Computed values

When ZrO₂ (#137) is calculated with r2SCAN, the average volume per atom is 11 Å3/atom. Measurements on ZrO2 (P42/nmc) find a volume of 11.13 Å³/atom (diffraction). When Mg (#139) is calculated with PET-OMAD-S (machine-learned potential), the average volume per atom is 22 Å3/atom. As measured, Mg (P63/mmc) has a volume of 23.79 Å³/atom (diffraction).